Computed values

Formula; Space group; Theory; Mean atomic volume [Å³/atom]; observed
FeSi2; Cmce; HSEsol; 12; volume 12.54 Å³/atom (diffraction)
Fe2Mo3O8; P63mc; PBEsol; 11; volume 11.16 Å³/atom (diffraction)